First-principles data

gadolinium fluorosulfide (GdSF) (space group P4/nmm, #129) by PBEsol+U => largest spin moment on one atom 6.863 μB
CsAuMnTe2 (space group Cmme, #67), in the CsAuHgTe2 lattice by r2SCANh => largest spin moment on one atom 4.496 μB
CuAgCoBr4 (space group I-4, #82), +3% strain applied along the [110] axis by DFT-PBEsol => largest spin moment on one atom 2.284 μB, energy relative to the unstrained cell 1.272 meV/atom, uniaxial stress, positive in tension 0.528 GPa
Cd2MnI5Cl (space group Cm), +3% uniaxial strain along [100] by DFT-HSE06 => largest spin moment on one atom 4.598 μB
orthorhombic copper germanate, +0.5% biaxial strain parallel to (001) by rVV10 (remark: not the ground state) => largest spin moment on one atom 0.646 μB, energy relative to the unstrained cell 0.310 meV/atom, mean in-plane stress, positive in tension 0.801 GPa
Rb4RuO4 (space group C2/m, #12) by SCAN+rVV10 => largest spin moment on one atom 1.328 μB
Eu2FeH6 (space group Fm-3m, #225), (001) plane strained biaxially by +1%, remaining dimensions unchanged by N12 => largest spin moment on one atom 6.665 μB, energy relative to the unstrained cell 0.847 meV/atom, mean in-plane stress, positive in tension 1.495 GPa
RbErTe2 (space group R-3m), on the lattice of KErTe2 by PBEsol+SOC => largest spin moment on one atom 2.476 μB, largest orbital moment on one atom, in size 3.892 μB
NiAl7 (space group Fm-3m), on the lattice of TiAl7 by DFT-PBEsol => largest spin moment on one atom 0.000 μB
TiWS2Te2 (space group P-6m2) by r2SCAN+rVV10 => largest spin moment on one atom 0.118 μB
KIrF6 (space group R-3m) by DFT-r2SCAN => largest spin moment on one atom 1.063 μB
Li2MoOF5 (space group Cm, #8) by DFT-HSE06 => largest spin moment on one atom 0.532 μB
Mn4HgSTe4 (space group R3m, #160), in the Mg4HgSTe4 lattice by DFT-r2SCAN => largest spin moment on one atom 4.654 μB
manganese telluride (MnTe) (space group Cmc2_1, #36) by r2SCANh => largest spin moment on one atom 4.581 μB; vs expt.: MnTe (NiAs type, P63/mmc): ordered moment = 5 μB (for Mn)
EuSb2O4I (space group P4/mmm, #123) by LDA+U+SOC => largest spin moment on one atom 5.894 μB, largest orbital moment on one atom, in size 1.608 μB
Sr2MnO2Cl2 (space group I4/mmm, #139) by DFT-HSE06 => largest spin moment on one atom 4.297 μB
Cu2NiSiO4 (space group P2/m, #10) by AM05+U => largest spin moment on one atom 1.741 μB
Fr2MoOI5 (space group I4mm, #107) by HLE17 (remark: not the ground state) => largest spin moment on one atom 1.001 μB
Sr2CuPdCl8 (space group Fmmm, #69) by DFT-HSE06 (remark: not the ground state; doubtful: two programs disagree under PBEsol) => largest spin moment on one atom 0.654 μB
1T-vanadium disulfide, sheared by +1.12% between the [11-20] and [0001] axes by HSE12 => largest spin moment on one atom 1.186 μB
CuSiSO2 (space group Pmc21), at 4 GPa by rMS-RPBEl (remark: doubtful: the k-mesh, or the interpolation on it, may be too coarse) => largest spin moment on one atom 0.258 μB
CuCd2As2O8 (space group P-1, #2) by r2SCAN+rVV10 => largest spin moment on one atom 0.695 μB
K3LaTb2S6 (space group C2/m, #12) by DFT-r2SCAN => largest spin moment on one atom 5.944 μB, energy of mixing from KTbS2 and KLaS2 in the R-3m structure 5.884 meV/atom
RuCoPbO6 (space group P312, #149), under an applied pressure of 6 GPa by DFT-HSE06 => largest spin moment on one atom 1.763 μB
NaBaAgVSe4 (space group I-4, #82) by HISS => largest spin moment on one atom 1.842 μB
HfCrSi2C4 (space group P3m1, #156), in the HfMoSi2C4 lattice by DFT-HSE06 => largest spin moment on one atom 2.158 μB
Cs3CuF6 (space group P-1, #2), under an applied pressure of 4 GPa by r2SCAN+D3(BJ)-ATM => largest spin moment on one atom 1.228 μB
iron(II) oxide (FeO) (space group Cmcm, #63) by DFT-r2SCAN => largest spin moment on one atom 3.409 μB; vs expt.: FeO (Fm-3m): ordered moment = 4.03 μB (for Fe, for the composition Fe₀.₉₉O, at 8 K, by neutron diffraction, on a powder)
Ag2FeSnS4 (space group Fmm2) by PBEsol+SOC => largest spin moment on one atom 3.029 μB, largest orbital moment on one atom, in size 0.029 μB
ZnCoP2O7 (space group P1, #1) by PBEsol+U => largest spin moment on one atom 2.762 μB
Mn3HgS2Te2 (space group P3m1) by DFT-r2SCAN (remark: not the ground state) => largest spin moment on one atom 4.545 μB
MnC2N2SeS (space group Cm) by PBEsol+SOC (remark: not the ground state) => largest spin moment on one atom 4.298 μB, largest orbital moment on one atom, in size 0.001 μB